Simulation summary

| formula | space group | system | theory | remark | result | experiment |
|---|---|---|---|---|---|---|
| cubic CoRu2Sb | Fm-3m, No. 225 | under biaxial strain of +1% in the (111) plane | r2SCAN+rVV10 | - | electronic density of states near the Fermi level (within about 0.2 eV) 0.884 states/eV per atom; average band velocity magnitude at E_F 2.624 10⁵ m/s; DOS spin polarization near E_F -14.68 %; maximum site-projected spin moment 1.977 Bohr magnetons; orbital magnetic moment of the most magnetic element 0.099 Bohr magnetons; ΔE vs. the undeformed cell 3.708 meV per atom | - |
| Nb7Mn | I4/mmm | - | HSE06 | - | formation energy from the elements 0.22 eV per atom | - |
| cubic CdScRhPt | F-43m, No. 216 | - | vdW-DF-C09 | - | electronic density of states near the Fermi level (within about 0.2 eV) 0.542 states/eV per atom; average band velocity magnitude at E_F 3.892 10⁵ m/s | - |
| tetragonal Nb2MoCu | P4/mmm, No. 123 | - | PBEsol | - | volume 15.5 A^3/atom | - |
| monoclinic ScGa2AlN4 | Pm, No. 6 | under +2.25% shear between [100] and [010] | r2SCAN | doubtful | hole eff. mass (directional harmonic avg.) 0.702 m_0 | - |
| tetragonal Ca2NiCu3Ga4 | P-4m2, No. 115 | - | r2SCAN | - | volume 17.1 A^3/atom | - |
| trigonal Sn3Se4Te2 | P3m1, No. 156 | cell parameters taken from Mo3Se4Te2 | optB88-vdW | - | electronic density of states near the Fermi level (within about 0.2 eV) 0.571 states/eV per atom | - |
| orthorhombic Sc3Li4Si4 | Immm, No. 71 | - | PET-OMat-S (machine-learned potential) | - | lowest zone-center optical phonon frequency (negative if imaginary) 116.5 1/cm | - |
| trigonal BAl3SbAs3 | P3m1, No. 156 | - | PBEsol | - | lowest zone-center optical phonon frequency (negative if imaginary) 44.51 1/cm | - |
| UFe3B2 | P6/mmm | +1.5% biaxial strain in the (0001) plane | HSE06 | - | ΔE vs. the undeformed cell 9.349 meV per atom; average of the two in-plane principal stresses (tension taken as positive) 9.418 GPa | - |
| PbNb2O6 | Pmma | on the lattice of BaNb2O6 | AM05 | - | calculated bandgap energy 1.87 eV | - |
| hexagonal Mo2GaC | P-6m2, No. 187 | - | MACE-MPA-0 (machine-learned potential) | - | lowest zone-center optical phonon frequency (negative if imaginary) 96.72 1/cm | - |
| cubic AlYAu2 | Fm-3m, No. 225 | - | PBEsol | - | theoretical density 11.09 g/cm3; nearest-neighbor distance averaged over all atoms 2.916 Å; length of lattice vector a 6.734 Å; average nearest-neighbor distance at the 8-coordinate Au site 2.916 Å | - |
| hexagonal ZrNbGaC | P-6m2, No. 187 | ordered, space group P-6m2, 33% unlike pairs | SG4 | - | electronic density of states near the Fermi level (within about 0.4 eV) 0.361 states/eV per atom | - |
| tetragonal MnFePt4Ga2 | P4/mmm, No. 123 | - | PBEsol | - | formation energy from the elements -0.45 eV per atom | - |
| BaAu5Zn | I-4m2 | - | vdW-DF-cx | - | calculated bandgap energy 0.00 eV | - |
| tetragonal PdCuSn4 | P4/mmm, No. 123 | - | r2SCAN+SOC | - | volume 22.4 A^3/atom | - |
| InGa2 | I4/mmm | on the lattice of InSn2 | r2SCAN | - | electronic density of states near the Fermi level (within about 0.2 eV) 0.493 states/eV per atom; average band velocity magnitude at E_F 9.026 10⁵ m/s; elastic modulus C11 8.65 GPa; elastic modulus C12 2.72 GPa; elastic modulus C13 2.80 GPa; elastic modulus C33 -5.12 GPa | - |
| tetragonal WO3 (tungstia) | P-421m, No. 113 | - | r2SCAN | - | volume 14.0 A^3/atom | WO3 (P21/c): volume = 13.22 Å³/atom (diffraction) |
| orthorhombic TaNbRu2Co2 | Imm2, No. 44 | - | r2SCAN | - | formation energy from the elements -0.05 eV per atom | - |
| orthorhombic Ta2MoO8 | Cmm2, No. 35 | under 15 GPa pressure | r2SCAN | doubtful | electron effective mass 0.57 m_0 | - |
| triclinic AlBrI2 | P-1, No. 2 | under 4 GPa pressure | HSE06+D3 | - | calculated bandgap energy 3.44 eV | - |
| orthorhombic Mn5B6 | Cmmm, No. 65 | spin-polarized, FM | HSE06 | doubtful | formation energy from the elements -0.11 eV per atom | - |
| tetragonal RuPtPdNi5 | P4/mmm, No. 123 | - | PET-OMat-S (machine-learned potential) | - | Hill-averaged shear modulus G_H 82.50 GPa; VRH-averaged elastic modulus E 216.1 GPa; elastic modulus C11 263.1 GPa; elastic modulus C12 157.9 GPa; elastic modulus C13 154.5 GPa; elastic modulus C33 244.9 GPa | - |